Computed values

With vdW-DF2, we obtain for cubic Lu2O3 a ΔHf of -3.88 eV/atom. In the lab, Lu2O3 (Ia-3) shows a formation enthalpy of -1878.2 kJ/mol (298.15 K). With DFT-PBE, we obtain for intermetallic Sc5Pb3 in P63/mcm a ΔHf of -0.47 eV/atom. When it is measured, the formation enthalpy is -490 kJ/mol (give or take 0.03, by direct synthesis calorimetry). With vdW-DF2, we obtain for LiSn2As2 (lithium tin arsenide) in R-3m a ΔHf of -0.26 eV/atom. With SCAN, we obtain for C15 ScIr2 in Fd-3m a ΔHf of -0.92 eV/atom. In experiments on it, the formation enthalpy is -198.9 kJ/mol, or -0.6872 eV/atom (powder, direct synthesis calorimetry). Calculations on Gd4GaSbS9 in Aea2 with r2SCANh yield a ΔHf of -1.81 eV/atom. With DFT-PBE, we obtain for CaZn2P2 (calcium zinc phosphide) in P-3m1 a ΔHf of -0.72 eV/atom. With PBE+D3, we obtain for cubic double perovskite Sr2AlNbO6 a ΔHf of -3.09 eV/atom. With BEEF-vdW, we obtain for trigonal SrGe2 a ΔHf of -0.49 eV/atom. With rev-vdW-DF2, we obtain for HgSb4S8 in C2/c a ΔHf of -0.28 eV/atom. With BEEF-vdW, we obtain for Zn3As2 in P42/nmc a ΔHf of -0.15 eV/atom. When it is measured, the formation enthalpy is -136 kJ/mol. With vdW-DF-cx, we obtain for intermetallic Mg2Pb in Fm-3m a ΔHf of -0.08 eV/atom. In experiments on it, the formation enthalpy is -12.6 kcal/mol, or -0.182 eV/atom. Calculations on cubic KNbO3 with revPBE yield a ΔHf of -2.34 eV/atom. As measured, KNbO3 (orthorhombic perovskite, Amm2) has a formation enthalpy of -1336 kJ/mol (powder, 298 K, oxide melt solution calorimetry with thermochemical cycle). Calculations on black orthorhombic CsPbI3 with AM05 yield a ΔHf of -1.00 eV/atom. In the lab, it shows a formation enthalpy of -538.9 kJ/mol (solution calorimetry in DMSO). Calculations on Rb2Cu2TiS4 in P42/mcm with DFT-PBEsol yield a ΔHf of -1.09 eV/atom. With rev-vdW-DF2, we obtain for CdI2-type GeI2 in P-3m1 a ΔHf of -0.35 eV/atom. In experiments on it, the formation enthalpy is -88.002 kJ/mol (298 K). Calculations on (NH4)6Sb4(SO4)3F12 in P3 with DFT-HSE06 (remark: it relaxed far from the starting structure) yield a ΔHf of -1.28 eV/atom. With vdW-DF2, we obtain for MnP-type RhGe a ΔHf of -0.37 eV/atom. As measured, it has a formation enthalpy of -113.8 kJ/mol (direct synthesis calorimetry). Calculations on Rb3Sb2Br9 in P-3m1 with RPBE yield a ΔHf of -1.16 eV/atom. Calculations on ThMn12-type TiBe12 with SCAN yield a ΔHf of -0.13 eV/atom. With DFT (LDA), we obtain for BaNd2Ti3O10 (barium neodymium titanium oxide) in P21/m (remark: it relaxed far from the starting structure) a ΔHf of -3.60 eV/atom. With DFT-r2SCAN, we obtain for CdCl2-type NiCl2 in R-3m a ΔHf of -1.07 eV/atom. Experimentally, NiCl2 (R-3m) has a formation enthalpy of -75.5 kcal/mol (298 K). Calculations on xenotime TmPO4 with DFT (LDA) yield a ΔHf of -3.45 eV/atom. Experiment gives TmPO4 (I41/amd) a formation enthalpy of -1965 kJ/mol (powder, 298.15 K, oxide-melt solution calorimetry). With PET-MAD (a learned potential that was trained on r2SCAN), at its own relaxed structure and not DFT's, we obtain for Os2Si3 (osmium silicide) in Pbcn a ΔHf of -0.42 eV/atom. Experimentally, it has a formation enthalpy of -49.5 kcal/mol (298 K). Calculations on NdN (neodymium nitride) in Fm-3m with BEEF-vdW yield a ΔHf of -1.33 eV/atom. Experimentally, it has a formation enthalpy of -73 kcal/mol (NaCl type).